Q: What does r2SCAN+D4 give for Ti2Se (space group R3m)?
A: The volume is 17 Å³/atom.
Experimentally, Ti2Se (Pnnm) has a volume of 16.46 Å³/atom (diffraction).

Task: estimate the HSE result for LiLaS2 (space group I-4m2, no. 119).
Answer: volume 22 Å³/atom

Q: What does r2SCAN+rVV10 give for ThSiI (space group P-3m1, no. 164)?
A: The volume is 30 Å³/atom.

Q: What does r²SCAN give for Li4CuOF4 (space group P4/nmm)?
A: The volume is 8 Å³/atom.

Task: estimate the r²SCAN result for MoNiP8 (space group P-31c, no. 163).
Answer: volume 15 Å³/atom
Measurements on it find a volume of 14.63 Å³/atom (diffraction).

Q: What does r²SCAN give for MgAlPS (space group Pmc21)?
A: The volume is 22 Å³/atom.

Task: estimate the r²SCAN result for Cs3Cu3P2 (space group R-3m, no. 166).
Answer: volume 29 Å³/atom

Task: estimate the r²SCAN result for Rb3LiSb4O12 (space group R3).
Answer: volume 17 Å³/atom